Calculated properties

formula & symmetry & system & theory & remark & result & experiment \\
\hline
MnNiAs & Pnma & - & DFT-r2SCAN & - & E_f -0.40 eV atom⁻¹ & - \\
Ba3Er4O9 & R32 & - & r2SCANh & 4f levels left out & theoretical direct gap Eg^dir 4.63 eV; theoretical fundamental gap including spin–orbit effects 4.61 eV & - \\
CdI2-type CoO2 & - & - & r2SCAN+U+rVV10 & - & modulus of elasticity in shear 44 GPa; elastic modulus 111 GPa & - \\
CaIrF6 & R-3 & - & DFT-HSE06 & - & theoretical direct gap Eg^dir 2.20 eV & - \\
BaFe(PO4)F2 & P21/c & - & r2SCAN+U & - & compression modulus 86 GPa & - \\
Ta2Nb3Mo2 & R-3m & (10-17) slab & DFT-r2SCAN & - & vacuum work function 4.62 eV & - \\
Ta2Se3 & P21/m & - & DFT-r2SCAN & - & modulus of elasticity in shear 46 GPa; elastic modulus 114 GPa & - \\
SrAl3 & P63/mmc & - & DFT-r2SCAN & - & cell volume per atom 22.0 A^3/atom & - \\
Cu2NiTeO6 & Ibca & - & r2SCAN+U & - & E_f -1.06 eV atom⁻¹ & - \\
Cr2TeO6 & P42/mnm & - & r2SCAN+U & - & cell volume per atom 10.4 A^3/atom & volume = 10.35 Å³/atom (diffraction) \\
LaPd5 & P6/mmm & (20-21) slab & DFT-PBEsol & - & vacuum work function 4.23 eV & - \\
FeCo3Ge & R-3m & - & DFT-r2SCAN & - & crystal density 8.91 g cm⁻³; energy above the lowest-energy combination of other phases 30 meV atom⁻¹; E_coh 4.68 eV atom⁻¹; DOS at EF 0.35 per eV per atom & - \\